{"formula": "ordered BaZr0.5Ti0.5O3", "sg": "Fm-3m, No. 225", "xc": "r2SCAN0", "theoretical VBM–CBM gap [eV]": 5.01, "lab value": "BaZr0.5Ti0.5O3 (alloy, Pm-3m): band gap 3.3 eV (diffuse reflectance)"}
{"formula": "KYAg10", "sg": "P6/mmm", "case": "+0.8% uniaxial strain along [1-100]", "xc": "GGA-PBEsol", "theoretical VBM–CBM gap [eV]": 0.00}
{"formula": "CoNi2Sn6", "sg": "I4/mmm, No. 139", "case": "-1.6% isotropic strain within the (001) plane", "xc": "GGA-PBEsol", "theoretical VBM–CBM gap [eV]": 0.00}
{"formula": "LiNbO2S", "sg": "Cc, No. 9", "xc": "GGA-PBEsol", "theoretical VBM–CBM gap [eV]": 0.71}